DFT results

According to PBE, rocksalt lead(II) selenide [Fm-3m] has a hole effective mass (harmonic mean over directions) of 0.110 m_e. When it is measured, the hole mass is 0.34 m_e (weighted average).

According to r2SCAN, MoW2RuC4 [Pmm2] has a θD from elastic constants of 679.4 K.

According to r2SCAN, K2CsP [Fm-3m] has a mean atomic volume of 33.6 Å³/atom.

According to PET-MAD-S 1.6 (machine-learned potential), rocksalt titanium monocarbide [Fm-3m] has a mean atomic volume of 10.3 Å³/atom. Experimentally, TiC (Fm-3m) has a volume of 10.13 Å³/atom (diffraction).

At the PBEsol level, fcc copper (+1.5% isotropic strain within the (001) plane) shows a density of 9.271 g/cm^3, a nearest-neighbor distance averaged over all atoms of 2.510 Å, a shortest Cu–neighbor distance in the first coordination shell of 2.510 Å, a longest Cu bond length in the first coordination shell of 2.557 Å and a strain perpendicular to the (001) plane of -2.282 %. Experiment gives unstrained Cu (Fm-3m) a density of 8933 kg/m³.

At the PET-OMAD-S (machine-learned potential) level, In2RuLi [Fm-3m] shows a ΔHf of -0.17 eV/atom.

According to LDA+SOC, VMoC2 [P-3m1] has a mean atomic volume of 9.6 Å³/atom.

According to r2SCAN, NaCl-type sodium bromide (-1.5% isotropic strain within the (110) plane) has a theoretical direct band gap of 5.045 eV. Experimentally, unstrained NaBr (Fm-3m) has a band gap of 7.1 eV.

At the CHGNet 0.3.0 (machine-learned potential) level, Ag3Ga [P-3m1] shows a mean atomic volume of 17.8 Å³/atom.

At the PBE level, antifluorite Na2Se [Fm-3m] (at 2 GPa) shows an electron effective mass of 0.24 m_e.

At the vdW-DF-C09 level, AuLaGe [P6_3mc] shows a ΔHf of -0.88 eV/atom.

At the rSCAN level, AlGa2As3 [I-4m2] shows a mean atomic volume of 22.9 Å³/atom.

According to r2SCAN, AuCu3-type ScIn3 [Pm-3m] has an electrical resistivity at 300 K of 15.7 micro-ohm cm.

According to LDA, IrCu [P-6m2] has a compression modulus of 286 GPa.

At the r2SCAN level, ordered Ga0.5Al0.5P [P-4m2] shows an electron effective mass of 0.42 m_e.

At the r2SCAN level, CdPbSe2 [P-4m2] shows a mean atomic volume of 34.1 Å³/atom.

According to mBJ, β-cristobalite silicon dioxide [I-42d] has a theoretical E_gap of 9.18 eV. In experiments on SiO2 (phase not stated), the band gap is 9.0 eV (300 K).

At the PBEsol level, 1T-LiTiS2 [P-3m1] (-0.8% biaxial strain in the (11-20) plane) shows an electrical resistivity at 300 K of 74.5 micro-ohm cm.

At the revTPSS level, Bi2LaO4Cl [P4/mmm] (constrained to the YBi2O4Cl lattice) shows a theoretical E_gap of 1.33 eV. Experimentally, unstrained Bi2LaO4Cl (P21/c) has a band gap of 2.79 eV (powder, optical absorption edge).

At the PBEsol level, Al2InP3 [Imm2] (remark: without LO-TO splitting) shows a maximum zone-center phonon frequency (no LO-TO splitting) of 438 1/cm.

According to PBEsol, AlMoN2 [P3m1] has a compression modulus of 226 GPa.

According to PBEsol, sphalerite (zinc(II) sulfide) (-1% isotropic strain within the (001) plane) (remark: doubtful) has an average of the two in-plane principal stresses (tension taken as positive) of -1.164 GPa.

At the LDA level, LiBaAs [P-6m2] (at 1.5 GPa) shows a mean atomic volume of 24.7 Å³/atom.

According to PBEsol, HgMg2SSe2 [I-4m2] has a mean atomic volume of 25.8 Å³/atom.

According to PBE0, antifluorite lithium selenide [Fm-3m] has a theoretical E_gap of 4.88 eV.

According to PBE, GaB2P3 [P3m1] has a ΔHf of -0.16 eV/atom.

At the PBEsol level, Al (aluminum) [Fm-3m] (+0.5% isotropic strain within the (110) plane) (remark: doubtful: the k-mesh, or the interpolation on it, may be too coarse) shows a density of 2.757 g/cm^3, a nearest-neighbor distance averaged over all atoms of 2.825 Å, a shortest Al–neighbor distance in the first coordination shell of 2.825 Å, a longest Al bond length in the first coordination shell of 2.852 Å and a strain perpendicular to the (110) plane of -0.470 %. Measurements on unstrained Al (face-centered cubic, Fm-3m) find a density of 2.6989 g/cm³.

At the rigid-ion Morse (force field) level, ordered Mg0.5Zn0.5O [P-6m2] shows a mean atomic volume of 11.0 Å³/atom.

At the r2SCAN level, VHfCSi [P4/mmm] shows a ΔHf of 0.13 eV/atom.

According to PBEsol, scheelite strontium tungstate has an elastic stiffness constant C33 of 104.2 GPa, an elastic stiffness constant C44 of 31.26 GPa, a Poisson's ratio νH in the Hill approximation of 0.305, a longitudinal acoustic velocity (polycrystalline average) of 4.223 km/s, a transverse acoustic velocity vT in polycrystalline form of 2.235 km/s and a θD from elastic constants of 305.0 K.

According to PBEsol, ZrHf2CN2 [P3m1] has a N(E) within ~0.2 eV of EF of 0.272 states/eV per atom, a G_VRH of 181.3 GPa, an isotropic Young's modulus in the Voigt–Reuss–Hill (VRH) scheme of 442.1 GPa, an elastic stiffness constant C11 of 497.5 GPa, an elastic stiffness constant C12 of 134.5 GPa and an elastic stiffness constant C13 of 159.8 GPa.

According to PET-OMAD-S (machine-learned potential), half-Heusler TiCoSb [F-43m] (at 8 GPa) has a softest optical mode frequency at q = 0 (negative if unstable) of 256.0 1/cm, an average lattice thermal conductivity at 300 K of 23.45 W m-1 K-1 and an orientation-averaged phonon thermal conductivity at 300 K for isotopically pure material of 23.93 W m-1 K-1. In the lab, TiCoSb (half-Heusler, F-43m) at ambient pressure shows a thermal conductivity of 8.07 W/(m K) (300 K, lattice part, electronic part subtracted by Wiedemann-Franz law).